Computed values

TM predicts that Cd4ZnS5 (R3m) (remark: doubtful: it includes the strain energy of another functional's geometry) has a formation energy of -0.61 eV/atom. GGA-PBEsol gives Rh5Zn (Cmmm, orthorhombic) an elastic Debye temperature of 435.7 K. GW (G0W0 from r²SCAN) gives ordered In0.5Al0.5P (P-4m2, tetragonal) (under biaxial strain of +3% in the (001) plane, other dimensions fixed) a calculated smallest direct gap of 2.315 eV. Measurements on In0.5Al0.5P (alloy, F-43m) find a smallest direct gap of 2.69 eV (film, 5 K). MACE-MPA-0 (machine-learned potential) gives LiTaSe3 (R3c, rhombohedral) (remark: without LO-TO splitting) a highest zone-center phonon frequency of 270 cm-1.